First-principles data

Q: What does PBEsol, Reuss's bound at 300 K give for TmZn2 (Imma)?
A: The Reuss lower bound on the bulk modulus at T = 300 K from GGA-PBEsol is 76.2 GPa.

Q: What does PBEsol, Reuss's bound at 300 K give for BaSr3 (#221)?
A: The Reuss lower bound on the bulk modulus at T = 300 K from GGA-PBEsol is 10.9 GPa.

Task: estimate the PBEsol, Reuss's bound at 300 K result for NbPtSi (Pnma).
Answer: Reuss lower bound on the bulk modulus at T = 300 K from GGA-PBEsol 225.7 GPa

Q: What does PBEsol, Reuss's bound at 300 K give for CsCl-type LaMg?
A: The Reuss lower bound on the bulk modulus at T = 300 K from GGA-PBEsol is 34.8 GPa.

Task: estimate the PBEsol, Reuss's bound at 300 K result for Ti2BC (#164).
Answer: Reuss lower bound on the bulk modulus at T = 300 K from GGA-PBEsol 182 GPa

Q: What does PBEsol, Reuss's bound at 300 K give for DyZnSn (#194)?
A: The Reuss lower bound on the bulk modulus at T = 300 K from GGA-PBEsol is 67.2 GPa.

Task: estimate the PBEsol, Reuss's bound at 300 K result for ZrBeSi (#109).
Answer: Reuss lower bound on the bulk modulus at T = 300 K from GGA-PBEsol 141 GPa

Q: What does PBEsol, Reuss's bound at 300 K give for shandite-type Pd3Pb2Se2?
A: The Reuss lower bound on the bulk modulus at T = 300 K from GGA-PBEsol is 63 GPa.

Q: What does PBEsol, Reuss's bound at 300 K give for Y4Se3S3 (#155)?
A: The Reuss lower bound on the bulk modulus at T = 300 K from GGA-PBEsol is 68 GPa.

Task: estimate the PBEsol, Reuss's bound at 300 K result for Zr5CuBi3 (P63/mcm).
Answer: Reuss lower bound on the bulk modulus at T = 300 K from GGA-PBEsol 110.5 GPa

Q: What does PBEsol, Reuss's bound at 300 K give for NaZr2NbN4 (#65)?
A: The Reuss lower bound on the bulk modulus at T = 300 K from GGA-PBEsol is 215 GPa.

In the lab, ZrH2 (I4/mmm) shows a bulk modulus of 119 GPa (body-centred tetragonal, powder, synchrotron X-ray diffraction in diamond anvil cell).
Task: estimate the PBEsol, Reuss's bound at 300 K result for ε-ZrH2 (#139).
Answer: Reuss lower bound on the bulk modulus at T = 300 K from GGA-PBEsol 126 GPa